Crystal, Space group, Case, Method, Volume per atom [Å³ per atom], observed
ZrHf2NbN4, "Cmmm, orthorhombic", -2.4% axial strain in the [010] direction, PBE, 11.3, -
LiInO2, R-3m, -, PBEsol, 10.9, -
MgS, P63mc, started as P63mc, LDA, 22.4, MgS (Fm-3m): volume = 17.61 Å³/atom (diffraction)
Fe6CoPt5, P4/mmm, -, MACE-MPA-0 (machine-learned potential), 13.7, -
cubic Laves phase TaCr2, -, -, MACE-MPA-0 (machine-learned potential), 13.9, TaCr2 (P63/mmc): volume = 14.11 Å³/atom (diffraction)
ZrN, P63/mmc, -1.5% uniaxial strain along [11-20], LDA, 11.5, unstrained ZrN (Fm-3m): volume = 11.99 Å³/atom (diffraction)
In2GaAlAs4, P-4m2, -, PBEsol, 25.4, -
Pt3Ni3GeSi2, I-4m2, -, PET-OMat-S (machine-learned potential), 14.7, -